PET-OMat-S+D3(BJ) (machine-learned potential) gives Cu2 La1 S4 Y1 (P-3m1) a volume of 26.7 Å³ per atom.
r²SCAN+SOC predicts that Ag1 Au1 In1 Zn1 (F-43m) has a volume of 17.6 Å³ per atom.
r²SCAN0 gives LiBaScSb2 (I-4m2) a volume of 30.3 Å³ per atom.
When Bi2Te3 (R-3m) is measured, the volume is 33.95 Å³/atom (diffraction). HSE06+D3(BJ) predicts that rhombohedral Bi2Te3 (R-3m) has a volume of 32.4 Å³ per atom.
Measurements on LaSe (Fm-3m) find a volume of 27.60 Å³/atom (diffraction). optPBE-vdW gives rock-salt LaSe (Fm-3m) a volume of 28.8 Å³ per atom.
PBEsol predicts that Be2 Hg2 S5 Zn1 (I-4m2) has a volume of 19.1 Å³ per atom.
As measured, CuC4N2H4Cl2 (C2/m) at ambient pressure has a volume of 11.75 Å³/atom (295 K, diffraction). vdW-DF2 gives CuC4N2H4Cl2 (C2/m) (at a pressure of 6 GPa) a volume of 10.4 Å³ per atom.
AM05 predicts that Au1 Hf1 Pd1 Pt1 (I-4m2) has a volume of 16.1 Å³ per atom.
PET-OMat-S (machine-learned potential) predicts that Hg1 K1 Rb1 Te1 (F-43m) has a volume of 39.5 Å³ per atom.
In experiments on ZrAl3 (I4/mmm) at ambient pressure, the volume is 17.26 Å³/atom (diffraction). r²SCAN+SOC gives cubic ZrAl3 (at a pressure of 12 GPa) a volume of 15.6 Å³ per atom.
BLYP gives Cu1 Pd1 Sr1 Zn1 (R3m) a volume of 23.2 Å³ per atom.
r2SCAN predicts that Ta1 Ti2 W5 (C2/m) (+4.5% isotropic strain within the (001) plane) has a volume of 16.9 Å³ per atom.
HSE06 predicts that MgPt2In (P4/mmm) has a volume of 16.5 Å³ per atom.
r²SCAN+D3(BJ) gives Al1 Ga1 S1 Te1 (P3m1) (-0.8% isotropic strain within the (0001) plane) a volume of 25.7 Å³ per atom.
AM05 predicts that Al2 Fe3 Ga1 (P4/mmm) (-1.2% isotropic strain within the (001) plane) has a volume of 11.4 Å³ per atom.
PBEsol predicts that antiperovskite Gd3AlC (-3.6% isotropic strain within the (001) plane) has a volume of 21.9 Å³ per atom.
optB86b-vdW gives Ag1 Lu1 Mg2 (F-43m) a volume of 21.1 Å³ per atom.
r2SCAN predicts that ordered GaSb0.5P0.5 (P-4m2) has a volume of 24.3 Å³ per atom.
HSE06 gives Hf1 In1 Ti1 Zn1 (P4mm) a volume of 18.5 Å³ per atom.
MACE-MPA-0 (machine-learned potential) gives Cu3 In2 (P-3m1) a volume of 17.3 Å³ per atom.
PBEsol gives Ge3 Pb2 Se1 Te4 (Imm2) a volume of 28.3 Å³ per atom.
r2SCAN predicts that CdZnAl3InO8 (Cm) has a volume of 10.9 Å³ per atom.
optB88-vdW predicts that CaTaN2 (R-3m) has a volume of 12.1 Å³ per atom.
r²SCAN+rVV10 gives Au2 Y1 Zn3 (P6/mmm) a volume of 17.6 Å³ per atom.